| Formula | Symmetry | System | Theory | Remark | Result | experiment |
|---|---|---|---|---|---|---|
| Zr₄CN₂ | I4/mmm | ε_[110] = +3%, uniaxial | PBEsol | - | average transverse strain -0.917 % | - |
| NbH (niobium monohydride) | I4/mmm | (001) biaxial strain, ε = +1.5% | r2SCAN | - | strain along the (001) plane normal -1.087 % | - |
| AlCuCl₂Br₂ | Cm | - | PBEsol+D3(BJ) | - | computed direct gap E_g,dir 1.512 eV | AlCuCl2Br2 (alloy, P-42c): optical gap = 4.39 eV (diffuse reflectance onset) |
| Zn2STe | P3m1 | - | HSEsol | - | computed direct gap E_g,dir 1.176 eV | - |
| BaHfZn2 | P4/mmm | -1% uniaxial strain along [110] | PBEsol | without LO-TO splitting | top zone-centre optical mode 151 cm-1 | - |
| NbTiS₃Se | P3m1 | - | LDA | - | average volume per atom 18.6 Å³ per atom | - |
| Mo₂S₃Se | - | nanosheet | PBEsol | doubtful | E_vac − E_VBM 5.97 eV | - |
| Pt₈GeSi₇ | Pm | strained +3% in shear between [100] and [001] | PBEsol | - | average nearest-neighbour interatomic distance 2.423 Å; minimum first-shell distance around Ge 2.460 Å; first-shell Ge bond distance (max.) 2.898 Å | - |
| Ni₂PtIrSi₄ | Pm | - | BLYP | - | heat of formation -0.44 eV/atom | - |
| SnZnSSe | - | sheet, +1% uniaxial strain in its plane, at right angles to a shortest lattice vector | HSE06 | - | computed direct gap E_g,dir 1.239 eV | - |
| quadruple perovskite Ru₄Cu₃SrO₁₂ | - | - | LAK | - | net spin moment 0.40 μ_B/atom | - |
| Co₇Ta₃W₃ | R3m | - | EAM (force field) | - | lowest zone-center optical phonon frequency (negative if imaginary) 62.43 cm-1 | - |
| Fe7CoMnNi5 | P4mm | - | PBEsol | doubtful | mass per unit volume 8.892 g/cc; average nearest-neighbour interatomic distance 2.455 Å; lattice parameter a 2.458 Å; c 24.66 Å; avg. NN distance at the Mn site (12 neighbors) 2.455 Å | - |
| TiSSe | - | nanosheet | LDA | - | heat of formation -1.26 eV/atom | - |
| AlB2-type tungsten diboride | P6/mmm | - | BLYP | - | computed E_gap 0.00 eV | WB2 (P63/mmc): band gap = 0 eV (metallic, no gap) |
| Al₄NbTi | Amm2 | - | MACE-MPA-0 (machine-learned potential) | - | heat of formation -0.40 eV/atom | - |
| CuLiO₂ | C2/m | at p = 5 GPa | PBEsol | - | lowest zone-center optical phonon frequency (negative if imaginary) 189.1 cm-1 | - |
| Zn2SSe | P3m1 | +2% biaxial strain in the (0001) plane | r2SCAN | - | total energy per atom referenced to zero strain 6.819 meV per atom; avg. in-plane stress (+ = tension) 2.797 GPa | - |
| Ga₂Te₅ (digallium pentatelluride) | I4/m | - | optB88-vdW | doubtful: it includes the strain energy of another functional's geometry | heat of formation -0.21 eV/atom | - |
| Bi4SeS5 | P21/m | - | PBEsol | doubtful | hole conductivity effective mass (directional harmonic mean) 0.949 m_0 | - |
| LiHO | Pmc21 | - | PBE | - | mass per unit volume 1.671 g/cc; average nearest-neighbour interatomic distance 1.317 Å; lattice parameter a 5.146 Å; lattice parameter b 3.050 Å; c 6.064 Å; average O-site bond length (first coordination sphere) 0.981 Å | LiHO (P4/nmm): density = 1.46 g/cm³ |
| GeSc₂Se₄ | - | nanosheet, in-plane ε_xx = ε_yy = -1.5% | vdW-DF-C09 | doubtful | CBM depth below vacuum 5.01 eV | - |
| ferroelectric LiTaO3 | R3c | -0.5% uniaxial strain along [11-20] | LDA | - | average volume per atom 10.2 Å³ per atom | unstrained LiTaO3 (R3c): volume = 10.57 Å³/atom (293 K, diffraction) |
| AgMo | Cmmm | (001) biaxial strain, ε = -0.8% | PBEsol | - | average volume per atom 15.6 Å³ per atom | - |